DFT (PBE) gives a (0001)-oriented surface of LiAg2 [P-3m1, No. 164] (20.5 Å film) a work function of 3.98 eV. LAK predicts that ordered Sn0.5Ge0.5Al0.5In0.5O3 [R3, No. 146] (remark: doubtful: it includes the strain energy of another functional's geometry) has a formation energy of -1.99 eV per atom. DFT (PBE) gives ordered Cd0.5Zn0.5O [P-4m2, No. 115] a lattice constant a of 3.413 Å, a lattice constant c of 4.954 Å, a density of 6.036 g/cm³, a mean distance to the nearest neighbour of 2.063 Å and a mean distance from Cd to its 4 nearest neighbours of 2.212 Å. r2SCAN+D3(BJ) predicts that a sheet of Bi2Te2Se has a calculated band gap of 1.32 eV. RPBE gives a (100)-oriented surface of ordered AlP0.6As0.4 [Imm2, No. 44] (7.9 Å film) (remark: doubtful: it includes the strain energy of another functional's geometry) a surface energy of 0.70 J/m². DFT (PBEsol) predicts that a neutral Li vacancy in LiInTe2 [P3m1] (36-atom cell) (remark: doubtful) has a net spin moment of the cell of 0.478 μB and a largest spin moment on one atom of 0.056 μB. DFT (PBEsol) gives the (111) surface of AcH2 [Fm-3m] (6.7 Å film) a surface energy of 0.69 J/m². LAK gives a (110)-oriented surface of GaSb (8.6 Å film) (remark: doubtful: it includes the strain energy of another functional's geometry) a surface energy of 0.53 J/m². DFT (PBE) predicts that a (110)-oriented surface of cubic ZnS (3.8 Å film) has an electron affinity of 3.19 eV. In the lab, it shows an electron affinity of 3.8 eV ((110) face, photoemission ionisation energy minus band gap). PBE+D3 gives a sheet of In3Se2S [Cm] (1 layer) (remark: doubtful: it includes the strain energy of another functional's geometry) a formation energy of -0.49 eV per atom. PET-MAD-S 1.6 (machine-learned potential) gives neutral Vac(Bi) (site 2 of 3) in nevskite (BiSe) [P-3m1, No. 164] (36-atom cell, Bi-rich) (remark: doubtful: it includes the strain energy of another functional's geometry) a formation energy of 1.46 eV. DFT (PBEsol) predicts that a (010)-oriented surface of TiSe [Pnma, No. 62] (3.4 Å film) has a surface energy of 0.82 J/m². PET-OMat-S (machine-learned potential) gives Nb(Ti) in TiS2 [I41/amd, No. 141] (1 in 8) a substitution energy of 0.93 eV. optB86b-vdW predicts that a (001)-oriented surface of MoFe2B4 [Immm, No. 71] (6.3 Å film) has a density of states within about 0.2 eV of the Fermi level of 0.596 states/eV per atom, a spin polarisation near the Fermi level of -26.31 % and a largest spin moment on one atom of 1.536 μB. rVV10 predicts that an atomically thin sheet of 3R-MoS2 [R3m, No. 160] (2 layers) has a cleavage energy of 0.49 J/m². PBE+D3(BJ) predicts that a sheet of CdZnCl4 [C2/m] (2 layers) has a mean distance to the nearest neighbour of 2.509 Å, a height between the outermost atoms of 8.751 Å and a mean spacing of the layers of 5.876 Å. PET-OMat-S (machine-learned potential) gives ordered Na0.75Li0.25Br0.75Cl0.25 [R3m, No. 160] a volume of 31.9 Å³ per atom. DFT (r2SCAN) predicts that neutral Zr(Pb) (site 1 of 2) in Pb3ZrTi2O9 [Pmm2, No. 25] (30-atom cell) has a mean outward shift of the defect site's first shell of neighbours of -0.104 Å and a largest shift of a host atom of 0.718 Å. MACE-MPA-0 (machine-learned potential) gives Pt3PdSi4 [Pmc21] a formation energy of -0.66 eV per atom. rev-vdW-DF2 gives an atomically thin sheet of BN [P-6m2, No. 187] (2 layers) a lowest optical phonon at the zone centre (negative if imaginary) of 31.74 cm⁻¹. DFT (LDA) predicts that La2MnFeSi2 [P-4m2, No. 115] has a density of states within about 0.4 eV of the Fermi level of 1.054 states/eV per atom, a spin polarisation near the Fermi level of -37.15 % and a largest spin moment on one atom of 1.773 μB. MACE-MPA-0+D3(BJ) (machine-learned potential) predicts that an atomically thin sheet of Janus SnSSe (4 layers) has a cleavage energy of 0.39 J/m². DFT (LDA) predicts that an atomically thin sheet of SnBiSbTe4 [R3m, No. 160] (1 layer) has an ionization energy of 5.14 eV. DFT (r2SCAN) predicts that Li7Sn2 [Cmmm] has a density of states within about 0.4 eV of the Fermi level of 0.143 states/eV per atom.